First-principles data

Compound	Symmetry	System	Functional	Volume [Å³/atom]	expt.
Ti-Hf-Ru compound Ti<sub>4</sub>HfRu	P4/mmm, #123	-	r2SCAN	17.1	-
Al<sub>4</sub>GeHfO<sub>10</sub>	Amm2, #38	pressure: 5 GPa	PBEsol0+SOC	10.0	-
Ba<sub>2</sub>H<sub>2</sub>Se	P-3m1, #164	-	BEEF-vdW	28.1	-
O<sub>8</sub>ScSi<sub>2</sub>Ta	I-4m2, #119	-	r2SCAN	10.4	-
Al<sub>5</sub>As<sub>4</sub>InSb<sub>2</sub>	P3m1, #156	-	PET-OMAD-S (machine-learned potential)	25.6	-
Sc-Cu-Au-In compound Sc<sub>6</sub>CuAuIn<sub>4</sub>	I4/mmm, #139	-	PET-MAD-S 1.6 (machine-learned potential)	21.0	-
cobalt aluminum silicide Co<sub>2</sub>AlSi<sub>2</sub>	P-3m1, #164	+0.75% isotropic strain within the (10-10) plane	HSE12s	11.8	-
BBe<sub>2</sub>F<sub>2</sub>O<sub>3</sub>Rb	R32, #155	-	PBEsol	12.6	volume = 12.53 Å³/atom (293 K, diffraction)